Calculated properties

Crystal & Symmetry & Case & Method & Remark & Calculated smallest direct gap [eV] & expt. \\
\hline
LaAgOS (lanthanum silver oxysulfide) & P4/nmm & - & GGA-PBEsol & - & 1.331 & - \\
hexagonal gallium(II) sulfide & - & - & HSE06@PBE & - & 2.531 & smallest direct gap 3.05 eV \\
AlGaAs2 & Cm & - & HSE06@PBE & - & 1.732 & - \\
β-tin nitride & P6$_3$/m & (0001) facet, 8.6 Å film & HSE06 hybrid DFT & - & 0.990 & bulk Sn3N4 (γ, spinel, Fd-3m): band gap 1.6 eV (direct, approximate) \\
SrCa$_3$O$_4$ & R-3m & (11-20) facet, 5.2 Å film & GGA-PBE & - & 1.374 & - \\
BN (boron nitride) & P-6m2 & - & r2SCAN+rVV10 & - & 5.057 & BN (hexagonal (h-BN), P63/mmc): smallest direct gap 6.4 eV (film, 300 K, photocurrent spectroscopy) \\
GaSb (gallium antimonide) & - & (110)-oriented film, about 11 Å thick & PBE0@PBE & - & 1.809 & - \\
CaHfO$_2$F$_2$ & R3m & (11-20) facet, 7.3 Å film & HSE06@PBE & - & 6.300 & - \\
LaB$_6$ (lanthanum hexaboride) & Pm-3m & (111) facet, 4.8 Å film & r2SCAN meta-GGA & - & 0.455 & - \\
Janus SnSSe & P3m1 & 2D slab, 3 layers & PBE0@PBE & - & 2.383 & - \\
Hg$_2$SSe & P3m1 & (11-20) facet, 4.2 Å film & r2SCAN meta-GGA & - & 1.576 & - \\
LaSO & Cmce & (110) facet, 10.7 Å film & HSE06+D3(BJ) & - & 2.856 & - \\
LiF (lithium fluoride) & Fm-3m & (110) facet, 7.2 Å film & GGA-PBE & - & 6.031 & bulk LiF (Fm-3m): band gap 14.0 eV \\
B3 zinc oxide & - & - & HSE06@PBE & - & 2.452 & band gap 3.27 eV (zinc blende) \\
cubic aluminum phosphide & - & (110) facet, 5.8 Å film & GGA-PBE & - & 0.545 & bulk AlP (F-43m): smallest direct gap 3.6 eV (298 K) \\
SrCdSbF & P4/nmm & (100) facet, 6.6 Å film & HSE06@PBE & - & 0.643 & - \\
In2GaP3 & Imm2 & (100) surface, 4.0 Å film & PBE+D3(BJ) & - & 1.952 & - \\
GaAl2P3 & P3m1 & - & revPBE & - & 2.240 & - \\
ZrSnN2Cl2 & C2/m & - & PBE+D3(BJ) & - & 1.628 & - \\
MgTa$_2$O$_6$ (magnesium tantalate) & P4$_2$/mnm & (100) facet, 7.1 Å film & GGA-PBEsol & - & 3.306 & MgTa2O6 (P42/mnm): optical gap 4.28 eV (at an unstated temperature, from the absorption edge in transmission, on a single crystal) \\
argutite (germania) & - & (100) facet, 8.9 Å film & r2SCAN meta-GGA & - & 2.915 & bulk GeO2 (rutile, P42/mnm): band gap 4.6 eV (single crystal, spectroscopic ellipsometry) \\
GaAl$_3$P$_3$As & R3m & (11-20) facet, 9.7 Å film & r2SCAN+rVV10 & - & 1.481 & - \\
CoP$_2$ (cobalt diphosphide) & P2$_1$/c & (100) facet, 10.1 Å film & GGA-PBEsol & doubtful: the gap is so narrow that the bands may be crossed or inverted & 0.076 & bulk CoP2 (P21/c): band gap 0.34 eV (powder, temperature dependence of resistivity) \\
Mg$_3$STe$_2$ & P-3m1 & - & r2SCAN+D3(BJ) & - & 1.884 & - \\
CsLiS & P63/mmc & (11-20) surface, 4.3 Å film & HSE06@PBE & - & 2.936 & - \\
Cd2AsCl & P3m1 & (11-20) surface, 4.4 Å film & revPBE+D3(BJ) & - & 2.212 & - \\
tetragonal thallium indium diselenide & I4/mcm & - & r2SCAN meta-GGA & - & 0.870 & smallest direct gap 1.36 eV (TlSe type, single crystal, forbidden direct transition fit, optical absorption) \\
ZrPtS$_2$Se$_2$ & Pm & - & HSE06@PBE & - & 1.314 & - \\
Pb$_2$SnS$_3$ & P2$_1$/m & - & HSE06@PBE & - & 0.551 & - \\
KYF$_2$I$_2$ & R3m & - & HSE06 hybrid DFT & - & 1.451 & - \\
galena (lead(II) sulfide) & Fm-3m & - & GGA-PBE & - & 0.350 & smallest direct gap 0.41 eV (rocksalt, 300 K, direct) \\
ZrOSe & P4/nmm & (100) surface, 3.6 Å film & r2SCAN meta-GGA & - & 1.883 & - \\